LuCd3 in Cmcm by r2SCAN meta-GGA → bulk modulus 66 GPa
Au3K3Sb2 in R-3m, No. 166 by HSE06 under pressure (with r2SCAN's cells and pressures) → HSE06 band gap volume deformation potential 2.06 eV
GaCr3 in Pm-3n, No. 223 by r2SCAN meta-GGA → highest magnetic moment on any atom 2.96 Bohr magnetons, net magnetization 0.00 T, absolute DOS spin polarization at E_F 0.0 %, energy gain of the FM state over the most stable alternative spin configuration -204 meV per magnetic atom
SrC2O2N2 in P1 by a learned potential, which relaxed it where DFT didn't → MLIP-optimized volume 12.40 A^3/atom, energy of formation from structural optimisation using only a machine-learning force field -1.220 eV atom⁻¹, energy above hull after MLIP-only relaxation 182 meV atom⁻¹
YAP (yttrium monoaluminate) by an optimally tuned hybrid (PBE-based) → optimally tuned α_SR 30.5 %, WF spread Ω for the orbital used to tune the hybrid 1.11 Å²
PbSr in Cmcm, No. 63 by r2SCAN meta-GGA → atomic volume 37 A^3/atom [experiment: volume = 35.66 Å³/atom (diffraction)]
manganese(II) niobate in P42/mnm, No. 136 by r2SCAN meta-GGA → magnetic moment per atom 0.0 μ_B/atom
Cd3Li8K8S11 in I-4m2, No. 119, compare: mixture by RPBE → V_RPBE 23.98 A^3/atom, RPBE formation energy -1.057 eV atom⁻¹